Simulation summary

Q: What does the study of adsorption in HSE06 (starting from r²SCAN's structures) give for a (101̄0)-oriented Mg₃Au surface (P3̄c1)?
A: The adsorption energy of H by HSE06 is -0.199 eV, the adsorption energy of CO by HSE06 is -0.22 eV and the adsorption energy of H less that of CO by HSE06 is 0.02 eV.

Q: What does r²SCAN+rVV10 give for a (100)-oriented CuHgInTe₃ surface (C222₁)?
A: The ionization potential is 4.69 eV.

Q: What does band alignment in G0W0 (on r²SCAN's bands) give for a (111)-oriented ZnP surface (Pbca) (remark: about 0.3 eV more on a face of like energy)?
A: The ionisation energy by G0W0 is 4.82 eV and the electron affinity by G0W0 at the most stable face is 3.44 eV.

Task: estimate the r²SCAN (on a learned potential's structures, which DFT didn't relax again where its forces were small, with any size correction from that potential's own relaxations) result for rynersonite (CaTa₂O₆) (remark: here with no correction for the supercell's size).
Answer: migration barrier for O by vacancies in all three directions 1.33 eV

Q: What does r2SCAN give for the (110) surface of Ce2SeS (P4/mmm)?
A: The work function is 2.26 eV.

Q: What does HSE06 give for Bi₃In₅O₁₂ (Ia3̄d)?
A: The calculated band gap is 3.64 eV.

Task: estimate the r²SCAN+rVV10 result for CuIn₂Se₄ (I4̄) (remark: with most of the surface rearranged).
Answer: elongation of the equilibrium shape 1.14, flatness of the equilibrium shape 1, share of the equilibrium shape on its main form of face 22 %, mean surface energy of the equilibrium shape 0.50 J/m², formation energy of a 5 nm particle -0.398 eV per atom and sphericity of the equilibrium shape 0.97

Q: What does r²SCAN+rVV10 give for La₂Ni₇Al₃ (P2/m)?
A: The energy of formation is -0.44 eV per atom.

Task: estimate the HSE06 result for RbAgHfTe3 (P21/m).
Answer: calculated least direct gap 0.85 eV and calculated band gap with spin-orbit coupling 0.66 eV

Task: estimate the r2SCAN result for the (12-31) surface of Sc3Ni2Al4 (P-6) (no spin).
Answer: surface energy 1.82 J/m²

Q: What does r²SCAN+rVV10 give for ScFeSi (Pnma)?
A: The bulk modulus is 113 GPa.

Task: estimate the HSE06 result for MgSb₂O₆ (Pbcn).
Answer: calculated least direct gap 2.51 eV
In the lab, MgSb2O6 (P42/mnm) shows a band gap of 4.05 eV (powder, UV-vis diffuse reflectance).

Task: estimate the r2SCAN result for HfCuGe (P6̄2m).
Answer: shear modulus 71 GPa and Young's modulus 183 GPa

Q: What does r2SCAN give for Y₂AuGa₃ (P3m1)?
A: The density is 7.79 g/cm³, the energy above competing phases is 29 meV/atom, the cohesive energy is 4.18 eV/atom and the states at Fermi level is 0.20 per eV per atom.

Q: What does LDA give for Zr₈N₇ (C2/m)?
A: The repulsion by spin fluctuations μₛ is 0.05.

Task: estimate the HSEsol result for Mg₇HgGa₁₆Te₁₆Se₁₆ (C2).
Answer: net moment 0.00 μB per atom